Calculations on tetragonal SrTiO₃ in I4/mcm with PBE yield a theoretical smallest valence-to-conduction band gap at the same k-point of 1.929 eV. In the lab, it shows a band gap of 3.26 eV (perovskite, single crystal, 3 K, optical absorption).